Calculated properties

Within r2SCAN, Sr2Zn5Sn3 [No. 99] is found to have a real part ε1 of the complex permittivity for 633 nm light of 4.0 and an optical dielectric constant (imaginary part, 633 nm) of 25.
Mg4RhCu [No. 123] was studied in r2SCAN, where its formation energy from the elements equals -0.24 eV atom⁻¹.
Within r2SCAN, α-La3Al11 is found to have an average Bader volume per La atom of 23.1 Å^3 and an average Bader volume per Al atom of 20.4 Å^3.
As measured, YSF (P63/mmc) has a volume of 19.88 Å³/atom (diffraction). Within r2SCAN, YSF [No. 12] is found to have a volume per atom of 19.4 Å³/atom.
Ba3OsO7 [No. 127] was studied in r2SCAN, where its energy offset between the first and second valence bands equals 0.00 eV.
Within r2SCAN, K4SiO4 [No. 14] is found to have an elastic constant C44 of 5.5 GPa, an elastic constant C55 of 19.4 GPa, an elastic constant C66 of 8.7 GPa, an elastic constant C15 of -2.1 GPa, an elastic constant C25 of -0.3 GPa and an elastic constant C35 of -1.2 GPa.
Within HSE06, Sr2Ca2Bi2Cu3O10 [No. 139] is found to have a calculated energy band gap of 0.00 eV.
Within r2SCAN+rVV10, Ga2BiAs [No. 160] is found to have an opaque-surface solar absorptance α_sol of 59 %, a T_lum (film thickness 10 nm) of 32 %, a spectral extent of optical hyperbolicity of 0.00 eV and a mean imaginary dielectric constant ε₂ due to interband transitions at wavelengths of 800 to 2500 nm of 6.2.